optB88-vdW run on anatase-type tin dioxide finished: effective mass of electrons = 0.18 m_e; vs experimental value: SnO2 (P42/mnm): electron mass = 0.3 m_e (density-of-states)
GW (G0W0@HSE06) run on MgZn5S4Se2 (#156) finished: calculated E_g = 3.3 eV
LDA run on rutile tungsten dioxide (#136), under 3 GPa pressure finished: volume = 11 Å^3/atom; vs experimental value: WO2 (P21/c) at ambient pressure: volume = 11.09 Å³/atom (diffraction)
PET-OMat-S (machine-learned potential) run on HfZrAl2N4 (#160) finished: bulk modulus = 234 GPa
r2SCAN run on VMoMnGe (#216) (remark: not the ground state; doubtful) finished: formation energy = -0.1 eV/atom
r2SCAN+D3(BJ) run on monoclinic ferrocene (C10H10Fe) (remark: without LO-TO splitting) finished: highest Γ-point phonon frequency = 3247 cm^-1; vs experimental value: highest zone-centre phonon = 3101 cm⁻¹ (single crystal, 295 K, ATR-FTIR)
MACE-MPA-0 (machine-learned potential) run on CsCdAs3O6 (#146) finished: lowest zone-center optical phonon frequency (negative if imaginary) = 54.09 cm^-1
HSE06 run on Ca2MnI6 (#162), under 1 GPa pressure finished: maximum local spin moment = 4.629 μB